compound, space group, system, theory, remark, ionization energy [eV], experimental value
SnPt₂S₆, -, "S-site Se (Se(S)) (next to 1 Pt and 2 Sn) in a sheet, 1 in 18", GGA-PBEsol, doubtful, 6.00, -
orthorhombic tridymite (SiO2), C2221, "(110) surface, 4.4 Å film", GGA-PBE, -, 8.32, SiO2 (amorphous): ionisation energy = 9.4 eV
monoclinic SnSSe, P2₁/m, "ultrathin sheet, 1 layer", DFT-LDA, -, 6.33, -
orthorhombic SiGe, Imm2, "(110) facet, 6.9 Å film, hydrogen-capped", DFT-LDA, -, 4.43, -
AlBN₂, -, "(11-20) thin film, about 7 Å thick ({110} on the underlying cubic axes), with As for the outermost Al", GGA-PBEsol, -, 5.61, -
monoclinic Ga₂Te₂ClI, P2/m, "ultrathin sheet, 2 layers", PBE+D3(BJ), -, 5.69, -
MnZnCl₄, -, ultrathin sheet, HSE06 hybrid DFT, -, 7.92, -
rhombohedral ScInO₃, R-3, "(0001) facet, 9.6 Å film", HSEsol, -, 7.39, -
cotunnite-type CaH2, Pnma, "(010) surface, 5.3 Å film", GGA-PBE, -, 4.36, -
ST12 Ge, -, "(001) facet, 5.3 Å film, hydrogen-capped", DFT-LDA, -, 4.87, -
gamma-GaSe, R3m, "ultrathin sheet, 2 layers", HSE06@PBE, -, 5.87, GaSe (phase not stated): ionisation energy = 5.4 eV
BiSbS3, C2/m, "sheet, 1 layer", PBE+D3(BJ), -, 6.15, -
rock salt LaSb, Fm-3m, "(110) facet, 9.1 Å film", r2SCAN meta-GGA, -, 3.60, -
rhombohedral Al₂AsBi, R3m, "(11-20) facet, 8.4 Å film", revPBE, -, 4.61, -
epsilon-MoO₃, -, "ultrathin sheet, 2 layers", r2SCAN meta-GGA, -, 8.85, MoO3 (Pnma): ionisation energy = 9.5 eV
chalcopyrite AgInS₂, -, "(110) facet, 6.2 Å film", HSE06@PBE, -, 6.56, -
wurtzite MgO, P63mc, "(10-10) surface, 8.6 Å film", GGA-PBE, -, 5.25, MgO (Fm-3m): ionisation energy = 6.7 eV (MIES)
GaAlNAs, R3m, "(11-20) surface, 3.5 Å film", GGA-PBEsol, -, 5.50, -
tetragonal In₂PAs, I-42d, "(110) facet, 8.6 Å film", GGA-PBE, -, 5.07, -
Ga₂TeSe, -, ultrathin sheet, GGA-PBEsol, doubtful, 5.07, -
WMoS3Se, Cm, "sheet, 1 layer", GGA-PBE, doubtful, 5.89, -
tetragonal rutile SnO₂, -, "(100) facet, 11.9 Å film", RPBE, -, 7.67, "SnO2 (rutile, P42/mnm): ionisation energy = 8.5 eV"
BN, F-43m, "(110) surface, 5.1 Å film", MS2, -, 6.65, -
monoclinic HfSiO₄, P2₁/c, "(001) facet, 7.5 Å film", HSE06@PBE, -, 7.07, -
rhombohedral ScSbSeTe₂, R3m, "ultrathin sheet, 1 layer", PBE+D3(BJ), doubtful, 5.68, -
tetragonal LaOCl, P4/nmm, "(100) facet, 4.1 Å film", HSE06@PBE, -, 8.05, -
orthorhombic GaAlN₂, Pmn2₁, "(100) facet, 7.9 Å film", DFT-LDA, -, 6.04, -
CuPt-ordered InAlP2, R3m, "(11-20) surface, 4.0 Å film", GGA-PBE, -, 5.75, -
monoclinic Ge₂Sb₂Te₅, Cm, "(010) facet, 6.0 Å film", GGA-PBEsol, -, 4.38, -
wurtzite HgSe, -, "(11-20) facet, 8.9 Å film", r2SCAN meta-GGA, -, 5.66, HgSe (F-43m): ionisation energy = 5.8 eV (photoelectric threshold)
TaNbWSe₄S₂, -, ultrathin sheet, HSE03, doubtful, 5.85, -
rhombohedral InSbSTe₂, R3m, "ultrathin sheet, 1 layer", r2SCAN+D3(BJ), doubtful, 5.55, -